First-principles data

optB86b-vdW predicts that NiIr7 (No. 139) (constrained to the NiCu7 lattice) has a density of states within about 0.2 eV of the Fermi level of 0.900 states/eV per atom.
PET-OMAD-S (machine-learned potential) gives Ta2Nb2MoP5 (P-6m2) (P-6m2 order with 20% unlike pairs) a bulk modulus of 191 GPa.
r2SCAN+D3(BJ) predicts that Ta2Te3 (No. 12) ((001)-plane biaxial strain: +1%) has a density of states within about 0.2 eV of the Fermi level of 0.314 states/eV per atom, an energy relative to the unstrained cell of 1.700 meV/atom and a mean in-plane stress, positive in tension of 1.074 GPa.
DD-RSH-CAM predicts that Cd3STe2 (No. 44) ((001)-plane biaxial strain: -1%) has a calculated band gap of 1.40 eV.
r2SCAN+rVV10 predicts that HfMoSn2Se8 (No. 12) has a volume of 25.1 Å³ per atom.
DFT-PBEsol predicts that BaEuAg2Cu2Ge4 (No. 21) (under uniaxial strain of +2% in the [001] direction, other dimensions fixed) (remark: doubtful) has a density of states within about 0.2 eV of the Fermi level of 0.731 states/eV per atom.
DFT-PBEsol predicts that ordered Hf0.5Zr0.5SnS4 (No. 12) has a volume of 22.9 Å³ per atom.
DFT-PBEsol predicts that CrB-type YCo (No. 63) has an energy of formation of -0.19 eV per atom.
DFT-PBEsol gives DyIrInGa4 (P4/mmm) a volume of 18.5 Å³ per atom.
optB88-vdW gives LaOs4As12 (No. 204) a density of states within about 0.4 eV of the Fermi level of 0.592 states/eV per atom.
DFT-r2SCAN gives kesterite MgCu2SnSe4 (remark: doubtful: the gap is so narrow that the bands may be inverted) a mean electron mass of 0.06 electron masses.
DFT-PBEsol predicts that MnPd3Zn4 (No. 123) ((001)-plane biaxial strain: -1%) has a net moment of 0.34 μB per atom.
PET-OMAD-S+D3(BJ) (machine-learned potential) gives Al6Se5S (No. 156) (remark: without LO-TO splitting) a top optical phonon of 467 cm⁻¹.
DFT (LDA) gives Sc4AsSe4 (No. 12) a volume of 21.0 Å³ per atom.
PET-OMat-S (machine-learned potential) gives GeSiC (Ima2) a volume of 14.1 Å³ per atom.
DFT-HSE06 gives trihafnium tetranitride (Hf3N4) (No. 12) a calculated band gap of 1.90 eV. Measurements on Hf3N4 (I-43d) find a band gap of 2.05 eV (soft X-ray absorption and emission spectroscopy).
DFT-PBEsol predicts that NaPbLaBr6 (No. 143) has a mean electron mass of 1.57 electron masses.
HSE06+D3(BJ) predicts that tantalum(IV) telluride (TaTe2) (No. 166) has a volume of 24.5 Å³ per atom. As measured, TaTe2 (C2/m) has a volume of 26.32 Å³/atom (diffraction).
DFT-r2SCAN predicts that ScTi2As (No. 63) (constrained to the ScZr2As lattice) has a mean distance to the nearest neighbour of 2.761 Å and a mean distance from the Ti site to its 10 nearest neighbours of 3.069 Å.
SOGGA11 predicts that ordered Zn0.5Cd1.5TaPd9 (No. 107) has a density of states within about 0.4 eV of the Fermi level of 0.719 states/eV per atom.
DFT-r2SCAN gives Hf2InGe (No. 123) a density of states within about 0.2 eV of the Fermi level of 0.334 states/eV per atom and a mean Fermi velocity of 6.116 10⁵ m/s.
DFT (LDA) gives C10H6S2 (No. 2) (remark: doubtful) a hole mass (harmonic mean over directions) of 3.923 m_e.
MACE-MPA-0 (machine-learned potential) predicts that BeZnTe2 (No. 6) (Pm configuration, 58% heteroatomic pairs) has a transverse speed of sound in a polycrystal of 2.276 km/s and an elastic Debye temperature of 254.0 K.
DFT-HSE06 predicts that Ga3PAs2 (P-3m1) has a volume of 18.1 Å³ per atom.